| Crystal | Symmetry | Case | Theory | Remark | Calculated bandgap energy [eV] | expt. |
|---|---|---|---|---|---|---|
| Al<sub>8</sub>AsP<sub>3</sub>Sb<sub>4</sub> | No. 160 | +3% uniaxial strain along [11-20], other dimensions held | GLLB-SC | - | 1.01 | - |
| SiO2 | P6322 | - | DFT (PBEsol) | - | 5.51 | SiO2 (amorphous): band gap = 8.9 eV (approximate) |
| Li<sub>2</sub>O<sub>5</sub>Si<sub>2</sub> | No. 37 | +3% biaxial strain in the (001) plane | DFT (PBEsol) | - | 5.05 | - |
| GeNiPt | No. 194 | - | PBE+SOC | - | 0.00 | - |
| BaO<sub>6</sub>PbTi<sub>2</sub> | No. 99 | - | PW91 | - | 1.83 | - |
| Bi<sub>3</sub>K<sub>5</sub>Sr<sub>2</sub> | No. 139 | - | PBE0 | - | 1.02 | - |
| HgSSeZn | No. 25 | -3% biaxial strain in the (001) plane | revPBE | doubtful: the gap is so narrow that the bands may be crossed or inverted | 0.09 | - |
| AlBNP | No. 38 | - | rVV10 | - | 0.00 | - |
| Al<sub>3</sub>GaO<sub>6</sub> | No. 148 | -1% biaxial strain in the (0001) plane | DFT (PBEsol) | - | 4.63 | Al3GaO6 (alloy, R-3c): band gap = 7.88 eV (film, XPS energy-loss onset) |
| SnSrZr2O6 | Amm2 | - | vdW-DF2 | - | 3.52 | - |
| wurtzite-derived N<sub>2</sub>SiZn | - | +2% biaxial strain in the (010) plane, other dimensions held | HSE06@PBE | - | 4.31 | - |
| Y2TaNbO8 | P2 | - | PBE0@PBE | - | 6.33 | - |
| 3R-MoSSe | No. 160 | +1% uniaxial strain along [11-20] | SCAN | - | 0.77 | MoSSe (P3m1): optical gap = 1.78 eV (film, 1 layer, 0 K, photoluminescence of the neutral exciton) |
| Mg2ZrHfO6 | P4/mmm | - | HSE06@PBE | - | 2.14 | - |
| Cr<sub>3</sub>CuN | No. 221 | - | HSE03 | - | 0.00 | - |
| GeSb<sub>2</sub>Se<sub>4</sub> | - | two-dimensional structure, +2% uniaxial strain in its plane, at right angles to a shortest lattice vector | rev-vdW-DF2 | - | 0.00 | - |